{"compound": "intermetallic Ta7Cr", "space_group": "I4/mmm, #139", "method": "DFT (r2SCAN)", "density [g/cm³]": 15.87, "mean distance to the nearest neighbour [Å]": 2.798, "lattice constant a [Å]": 4.592, "lattice constant c [Å]": 13.09, "mean distance from the Ta site to its first shell of neighbours [Å]": 2.954}
{"compound": "WMo2S2Te4", "space_group": "P3m1, #156", "system": "+1% uniaxial strain along [11-20]", "method": "PBEsol+DMFT", "largest lasting moment of a d shell in the paramagnet [μB]": 0.000, "largest instantaneous moment of a d shell [μB]": 1.767, "mass enhancement of the quasiparticles": 1.045}
{"compound": "barium lanthanum carbide BaLaC", "space_group": "P4/nmm, #129", "system": "on the lattice of BaLaO", "method": "hybrid DFT (HSE06)", "density of states within about 0.2 eV of the Fermi level [states/eV per atom]": 0.666}
{"compound": "calcium cobalt fluoride CaCoF5", "space_group": "C2/m, #12", "system": "-3% biaxial strain in the (001) plane", "method": "PBEsol0", "computed smallest direct gap [eV]": 5.091, "largest spin moment on one atom [μB]": 3.287}
{"compound": "BaSeCl", "space_group": "C2/m, #12", "method": "SevenNet-l3i5 (machine-learned potential)", "bulk modulus [GPa]": 24}
{"compound": "CeRu2BP", "space_group": "Cmcm, #63", "method": "MACE-MPA-0 (machine-learned potential)", "remark": "without LO-TO splitting", "highest zone-center phonon frequency [cm-1]": 774}
{"compound": "ZnAs2 (zinc diarsenide)", "space_group": "Pna2_1, #33", "observed": "ZnAs2 (P21/c): band gap 0.92 eV, hole mass 0.89 m_e (analysis of exciton-polariton optical spectra)", "method": "hybrid DFT (HSE06)", "computed smallest direct gap [eV]": 1.852, "hole mass (harmonic mean over directions) [m_e]": 0.483}
{"compound": "La2Au4Zn2AlGa", "space_group": "C222, #21", "system": "+3.6% shear strain between [100] and [010]", "method": "r2SCAN+SOC", "energy relative to the unstrained cell [meV/atom]": 2.972, "shear stress [GPa]": 1.258}
{"compound": "CaSiOSe2", "space_group": "P2_12_12_1, #19", "method": "SevenNet-0 (machine-learned potential)", "bulk modulus [GPa]": 28}
{"compound": "Ti2SiGeO8", "space_group": "I-4m2, #119", "method": "EV93", "hole mass (harmonic mean over directions) [m_e]": 2.103}
{"compound": "Sc4P3Bi", "space_group": "Pm-3m", "method": "hybrid DFT (HSE06)", "computed band gap [eV]": 0.00}
{"compound": "Si2SO3", "space_group": "Cc", "system": "P1 order with 54% unlike pairs", "method": "hybrid DFT (HSE06)", "formation energy [eV/atom]": -2.35}